aluminum vanadate [Fd-3m] | TM | volume: 11.0 Å³ per atom
PtOF2 [Pca21] | HSE06+D3 | volume: 11.5 Å³ per atom
Ag2ZnSiS2Se2 [P1] | GGA-PBEsol | volume: 21.7 Å³ per atom
BaTiO3 [Amm2] | GGA-PBEsol | volume: 12.7 Å³ per atom [experimental value: volume = 12.87 Å³/atom (diffraction)]
WAlO4 [P-3m1] | SOGGA11 | volume: 17.4 Å³ per atom [experimental value: WAlO4 (C2/m): volume = 9.78 Å³/atom (diffraction)]
Mg6Zn2SeS5Te2 [Fmm2] | GGA-PBEsol | volume: 24.4 Å³ per atom
Ag2SnS2Se [Cmc21] | r2SCAN+D3(BJ) | volume: 25.1 Å³ per atom
Ni3PtPd3Al [C2/c] | EAM (force field) | volume: 13.6 Å³ per atom
CuInSeS [Cc] | r2SCAN+D3(BJ) | volume: 22.4 Å³ per atom
MgYTl [P-62m] | r²SCAN | volume: 25.3 Å³ per atom [experimental value: volume = 24.92 Å³/atom (diffraction)]
Ba2SrEuPd4Zn4 [C2/m] | MACE-MPA-0 (machine-learned potential) | volume: 25.6 Å³ per atom
CsRbMgI4 [I4mm] | GGA-PBEsol | volume: 43.7 Å³ per atom
CuZnAs [P-3m1] | PET-MAD-S 1.6 (machine-learned potential) | volume: 17.0 Å³ per atom
Mn3In2Al [P2/m] | r²SCAN | volume: 16.9 Å³ per atom
SrMnF6 [R-3m] | PET-OMat-S (machine-learned potential) | volume: 13.1 Å³ per atom
SnPtS4 [C2/m] | DFT-LDA | volume: 19.7 Å³ per atom